DFT results

At the DFT-LDA level, the (100) surface of CaCo2BP (space group I4mm) (5.4 Å film) shows a work function Φ of 4.2 eV. At the optB88-vdW level, La4SbAs2Te (space group P2/m) shows a DOS within ~0.4 eV of E_F of 0.297 states/eV per atom. Experiment gives NiWO4 (P2/c) a band gap of 2.97 eV (wolframite) and an ordered moment of 2.25 μB (for Ni, by neutron diffraction, on a single crystal). At the HSE level, wolframite nickel tungstate (remark: not the ground state) shows a computed largest E_g near the Fermi energy of 3.464 eV, a computed occupied-unoccupied gap of 3.464 eV and a largest on-site spin moment of 1.731 Bohr magnetons. According to MS1, a neutral Sb vacancy (3-fold site) in InSb2Se3 (space group P-3m1) (48-atom cell) (remark: doubtful) has a M_tot per cell of 1 Bohr magnetons. At the r²SCAN level, neutral antisite Ca on the Mg sublattice in Ca5Mg (space group P-62m) (36-atom cell) shows a mean outward relaxation of the nearest neighbours around the defect of 0.073 Å and a max. displacement of host atoms of 0.088 Å. At the r²SCAN level, the (110) facet of Mg5Ni (space group P4/mmm) (8.8 Å film) shows a γ_surf of 0.9 J m-2. According to PBEsol+DMFT, the (100) facet of HoRu2Si2 (space group I4/mmm) (4.1 Å film) has a max. long-lived d moment (PM state) of 0.138 Bohr magnetons, a maximum instantaneous local moment of a d shell of 1.448 Bohr magnetons and a quasiparticle mass renormalisation of 1.140. According to GGA-PBEsol, Bi replacing Si in wurtz-stannite copper zinc silicon sulfide (1 in 4) (remark: doubtful: the moment doesn't fit the electron count, so bands are partly filled on this k-mesh) has a M_tot per cell of 0.856 Bohr magnetons and a largest on-site spin moment of 0.098 Bohr magnetons. At the HISS level, the (110) facet of MnCu3Al4 (space group P4/mmm) (4.1 Å film) shows a magnetization M of 0.5 μB/atom. At the HSE level, P substituting for Se in BeZn3Se4 (space group P-43m) (1 in 16) shows a computed largest E_g near the Fermi energy of 2.855 eV and a computed occupied-unoccupied gap of 0.000 eV. According to PET-OMAD-S (machine-learned potential), the (110) facet of PdAu2Sn2Sb2 (space group C2/m) (11.9 Å film) has a γ_surf of 0.7 J m-2. According to SOGGA, a neutral Rh vacancy (12-fold site) in BaRh6Ge4 (space group P-6m2) (33-atom cell, from the pure elements) (remark: doubtful: it includes the strain energy of another functional's geometry) has an energy of formation of 1.2 eV. According to r²SCAN+D3(BJ), Be3Se2S (space group C2/m) has a B_0 of 39 GPa. According to r²SCAN, the (010) facet of BeHgZnTe3 (space group Imm2) (6.4 Å film) has a computed bandgap of 1.4 eV. At the optB88-vdW level, the (110) facet of CaZnSn (space group F-43m) (9.3 Å film) (remark: doubtful) shows a DOS within ~0.2 eV of E_F of 0.115 states/eV per atom. According to GGA-PBEsol, P replacing Ge (site 2 of 3) in ordered Sn0.4Ge0.6 (space group C2/m) (1 in 18) has a DOS within ~0.4 eV of E_F of 0.189 states/eV per atom. At the TM level, LiAuP2 (space group C2/m) (remark: doubtful: the gap is so narrow that the bands may be inverted) shows a m_e* of 0.20 m0. At the rVV10+SOC level, PuBr3 (plutonium tribromide) (space group Cmcm) shows a magnetization M of 1.2 μB/atom. At the HSE12s level, AlGe13C2 (space group Cm) (middle pair) shows a DOS within ~0.4 eV of E_F of 0.133 states/eV per atom. At the HSE level, the (100) facet of AcOCl (actinium oxychloride) (space group P4/nmm) (8.4 Å film) shows a ⟨d_NN⟩ of 2.620 Å, a slab thickness d between the centres of the outermost atoms of 6.438 Å and a smallest interatomic separation of 2.343 Å. At the r²SCAN+rVV10 level, ordered Mg0.4Hg0.2Zn0.4Te (space group Imm2) shows a harmonic average of the effective mass of holes over crystal directions of 0.384 m0. According to GGA-PBEsol, Cd substituting for Ga in UGa3 (space group Pm-3m) (1 in 24) has a DOS within ~0.4 eV of E_F of 1.281 states/eV per atom and a M_tot per cell of 0.000 Bohr magnetons. At the r²SCAN level, the (110) facet of Hf4NbC2N3 (space group I4mm) (6.8 Å film) shows a work function Φ of 2.5 eV. According to r²SCAN, LaPd2Ge (space group Pnma) has a unit-cell parameter a of 7.789 Å, a unit-cell edge length b of 6.970 Å and a unit-cell edge length c of 5.858 Å. At the HSE06+D3 level, a sheet of Sn2TeS6 (space group P-31m) (2 layers) shows a computed bandgap of 1.7 eV. According to HSE, the (11-20) facet of ordered LaP0.5As0.5 (space group R-3m) (4.3 Å film) has a computed bandgap of 1.6 eV. According to r²SCAN, the (110) facet of Hf3Zn2In (space group P4/mmm) (8.5 Å film) has a DOS within ~0.2 eV of E_F of 0.858 states/eV per atom. As measured, SiC (phase not stated) has a bulk modulus of 213 GPa (ceramic of density 3.12 g/cm3). At the N12 level, SiC (silicon carbide) (space group P42/mnm) shows a B_0 of 218 GPa. At the optB88-vdW level, Ni replacing Fe in ScFeAl5 (space group P4/mmm) (1 in 4) shows a DOS within ~0.4 eV of E_F of 0.387 states/eV per atom. At the GGA-PBEsol level, ordered Si0.5Ge0.3Sn0.2 (space group Cm) shows a V/N of 23 A^3/atom. At the HSE03 level, Sc5PSe4 (space group I4/m) shows a computed bandgap of 0.0 eV. According to HSE, the (001) facet of Au2Pd3Sn2 (space group C2/m) (13.0 Å film) has a work function Φ of 4.6 eV.